Simulation summary

| compound | space group | case | method | calculated E_gap [eV] | experiment |
|---|---|---|---|---|---|
| orthorhombic Nb₅V₂C₃N₄ | Imm2 | +2.4% equibiaxial strain in (001), other strain components zero | DFT-PBEsol | 0.00 | - |
| double perovskite barium yttrium tantalate | Fm3̄m | - | GW (G0W0 from PBE) | 4.89 | band gap 4.6 eV (powder, diffuse reflectance) |
| RuCoNiSi6 | P3m1 | at 3 GPa | DFT-PBE | 0.00 | - |
| tetragonal Li₆ZnO₄ | P4₂/nmc | (001) in-plane biaxial strain of +0.5% | HSE06@PBE | 5.26 | - |